1. MnP (F-43m, cubic): r2SCAN bulk elastic modulus 72 GPa; vs lab value: MnP (MnP-type orthorhombic, Pnma): bulk modulus = 116 GPa (high-pressure diffraction)
2. MnOs2O6 (Pbcn, orthorhombic): r2SCAN+U bulk elastic modulus 157 GPa
3. NiTh5N4 (Cmcm, orthorhombic): r2SCAN bulk elastic modulus 155 GPa
4. AlPO4 (Cc): r2SCAN bulk elastic modulus 47 GPa; vs lab value: AlPO4 (α-quartz type, P3121): bulk modulus = 29.3 GPa (298 K, adiabatic, Hill average from single-crystal constants, ultrasonic pulse)
5. CoBe2 (I4/mmm): r2SCAN bulk elastic modulus 179 GPa
6. PbZr2O2 (I4/mmm, tetragonal): PBEsol bulk elastic modulus 132 GPa
7. cubic antiperovskite Sr3SnO: r2SCAN+rVV10 bulk elastic modulus 51 GPa
8. HfPdAuAl (P42/mmc, tetragonal), ISPIN = 1: r2SCAN bulk elastic modulus 164 GPa
9. CuRuO3 (Im-3, cubic): r2SCAN+U bulk elastic modulus 239 GPa
10. MoFe3Al6Si2 (P4/mmm, tetragonal): r2SCAN bulk elastic modulus 141 GPa
11. ScMo2(BO3)3 (P-3c1, trigonal): r2SCAN+U bulk elastic modulus 187 GPa
12. Ag2BeF6 (P2/c, monoclinic): r2SCAN bulk elastic modulus 59 GPa